Crystal & Space group & Case & Functional & Remark & Result & experimental value \\
\hline
HfO2 with 4-fold coordinated oxygen next to niobium and silicon for Δμ(O) = −3 eV & - & - & VASP (PBEsol, Makov-Payne) & - & depth of the first electron 0.909 eV; optical depth of the first electron 1.58 eV; correlation energy U 0.467 eV; binding energy 0.131 eV & - \\
scandium oxide fluoride (ScOF) & Pca2_1 & - & G₀W₀@r²SCAN & - & least direct gap by G0W0 from r2SCAN 7.51 eV; excess of the least direct gap over the band gap by G0W0 from r2SCAN 0.08 eV & - \\
cubic gallium(III) antimonide (110) surface & - & - & r²SCAN+rVV10 & - & surface energy 0.69 J/m2 & - \\
α-lithium aluminium oxide & - & - & r²SCAN+rVV10 & - & density 3.45 g/cm³; energy above competing phases -89 meV/atom; cohesive energy 5.78 eV/atom & density = 3.401 g/cm³ (α) \\
chalcopyrite CuAlS2 & I-42d & - & r²SCAN+rVV10 & - & formation energy -0.97 eV/atom & - \\
TlPbErO3 & Pnma & - & r²SCAN & - & formation energy -2.19 eV/atom & - \\
Y2PdCu (111) surface & Fm-3m & - & PBE & - & work function 2.99 eV & - \\
LiZnPS4 & I-4 & - & r²SCAN+rVV10 & - & density 2.63 g/cm³; energy above competing phases -2 meV/atom; cohesive energy 3.52 eV/atom & - \\
L12 TiIr3 & - & - & r²SCAN & - & magnetic moment 0.00 μB/atom & - \\
KRhGe (101) surface & Pnma & - & r²SCAN & - & surface energy 0.29 J/m2 & - \\
GaAs with 5% GaP, doped with 10^17 cm⁻³ Mg, grown at 750 °C with anion share 0 & - & - & our DFT code (r²SCAN) & - & log10 of the holes per cm³ 17.15; log10 of the solubility per cm³ 18.88; supersaturation -0.540 eV & - \\
ThPt & Pm-3m & (110) surface & PBE & perhaps lowered by a distortion & surface energy 0.83 J/m2 & - \\
LuYO2Cl2 & P4mm & - & r²SCAN & - & magnetic moment 0.00 μB/atom & - \\
Li4Mg3O5 & R-3m & - & BEEF-vdW & - & volume 9.0 Å³/atom & - \\
SmPt2Si2 & I4/mmm & - & r²SCAN & - & density 11.34 g/cm³; energy above competing phases 81 meV/atom; states at Fermi level 0.52 per eV per atom & - \\
strained hexagonal BN (ε = (+1, 0)%) with C impurities at (0,0), (1,1) and (2,0) on the boron sublattice and at (0,-1), (0,0) and (1,1) on the nitrogen sublattice & - & - & ΔSCF with r²SCAN & - & triplet above the ground state 1.16 eV & - \\
ScZr2Po3Te3 (0001) surface & P-31m & - & r²SCAN+rVV10 & - & work function 5.41 eV & - \\
NaVO2(OH)2 & P2_12_12_1 & - & r²SCAN & - & volume 11.0 Å³/atom & - \\
lithium manganese(III,IV) oxide (LiMn2O4) & P2/m & - & r²SCAN+U & - & density 4.49 g/cm³; energy above competing phases 105 meV/atom & LiMn2O4 (spinel, Fd-3m): density = 4.2 g/cm³ (theoretical density) \\
Li2TiMoO6 & Pnn2 & - & HSE06 & - & calculated band gap 3.19 eV & - \\
tungstenite (tungsten(IV) sulfide) & P6_3/mmc & (0001) surface & r²SCAN+rVV10 & - & ionization potential 5.72 eV & WS2 (R3m): ionisation energy = 5.74 eV (film, 1 layer) \\
SnSi37 & R3 & - & r²SCAN & - & formation energy 0.01 eV/atom & - \\
ilmenite-type CuVO3 & R-3 & - & r²SCAN+rVV10 & - & volume 9.8 Å³/atom & - \\
TlCu5Se3 & P1 & - & r²SCAN & - & density 7.51 g/cm³; cohesive energy 3.40 eV/atom & - \\